At the r²SCAN+rVV10 level, oxygen-deficient Mg-doped rutile TiO₂ (1 Ti-site Mg and 1 O vacancy in 8 f.u.) (pseudomorphic (110) film on SnO₂, lowest-energy arrangement identified, space group P1, parent rutile axes, a ≤ b) (remark: not checked against measurements; for one orientation of the dopants) shows an a of 4.585 Å, a lattice parameter b of 4.603 Å, a cell parameter along the c axis of 3.201 Å, a cell volume per formula unit of 33.76 Å^3 and a largest deviation of α, β or γ from 90° of 2.3 deg.
At the r²SCAN+rVV10 level, Pca2₁ HfO₂ with 6.25% Sn on the cation sites ((111) film, in-plane biaxial strain +2%, a single quasi-random Hf₃₀Sn₂O₆₄ configuration) (remark: not checked against measurements) shows a lattice constant a of 5.296 Å, a lattice constant b of 5.053 Å and a unit-cell edge c of 5.076 Å.
At the r2SCAN level, La₃Sn₄ [Cmcm, orthorhombic] (a is the shortest and c the longest lattice vector) shows an a of 4.583 Å, a lattice parameter b of 11.975 Å and a unit-cell edge length c of 15.997 Å. Experiment gives La3Sn4 (Cmcm) a = 4.514, b = 11.904, c = 15.838 Å (single crystal, single-crystal X-ray diffraction, on the paper's own axes).
According to LDA, the rutile polymorph of TiO₂ ((001) film strained to 25% of the lattice mismatch with WO₂, space group I-4, ideal rutile axes with a ≤ b) (remark: not checked against measurements; its symmetry isn't settled) has an a of 4.629 Å, a lattice parameter b of 4.629 Å, a cell parameter along the c axis of 2.890 Å and a cell volume per formula unit of 30.96 Å^3.
According to r2SCAN, wz-AlN:Mg,Si with 16.7% Mg and 16.7% Si as percentages of all cation sites ((0001) film, in-plane biaxial strain -1%, a single quasi-random Al₃₂Mg₈Si₈N₄₈ configuration) (remark: not checked against measurements) has a lattice constant a of 3.089 Å and a unit-cell edge c of 5.019 Å.
At the PBEsol level, SrPtSb [P-6m2, hexagonal] (remark: without dispersion, so weakly bound layers or chains may lie too far apart) shows an a of 4.509 Å and a unit-cell edge length c of 4.459 Å. Experimentally, it has a = 4.504, c = 4.507 Å (ordered AlB2 type).
According to LDA, ZnO in the layered hexagonal phase, with the layers constrained to be flat (wz (0001) in-plane lattice, ε_∥ = 0%) (remark: not checked against measurements) has a lattice constant a of 3.188 Å and a unit-cell edge c of 4.806 Å.
At the r²SCAN+rVV10 level, rock-salt MgO with 2 Be for Mg in 16 formula units (one quasi-random cell, stress-free, space group Cm, pseudocubic axes a ≤ b ≤ c) (remark: not checked against measurements) shows an a of 4.163 Å, a lattice parameter b of 4.163 Å, a cell parameter along the c axis of 4.179 Å, a cell volume per formula unit of 18.11 Å^3 and a largest deviation of α, β or γ from 90° of 0.6 deg.
According to LDA, hexagonal GaN (layered, sheets fixed flat) with an average Sc cation-site occupancy of 16.7% and the dopants limited to every second layer perpendicular to c (variable-cell relaxation to zero stress, Ga₄₀Sc₈N₄₈ supercell) has a lattice constant a of 3.358 Å and a unit-cell edge c of 4.543 Å.
At the r2SCAN level, CaSn [Cmcm, orthorhombic] (cell edges c, a, b in order of increasing length) shows an a of 4.817 Å, a lattice parameter b of 11.521 Å and a unit-cell edge length c of 4.371 Å. In the lab, it shows a = 4.81, b = 11.54, c = 4.35 Å (base-centered orthorhombic Cmcm, single crystal, single-crystal X-ray diffraction, on the paper's own axes).
At the r2SCAN level, LuPtGa [Pnma, orthorhombic] (c > a > b) shows an a of 6.719 Å, a lattice parameter b of 4.372 Å and a unit-cell edge length c of 7.577 Å.
At the LDA level, rutile TiO2 ((001) film strained 50% of the way to the lattice of RhO2, space group P42/mnm, the ideal rutile cell's axes a ≤ b) (remark: not checked against measurements) shows an a of 4.490 Å, a lattice parameter b of 4.490 Å, a cell parameter along the c axis of 2.947 Å and a cell volume per formula unit of 29.70 Å^3.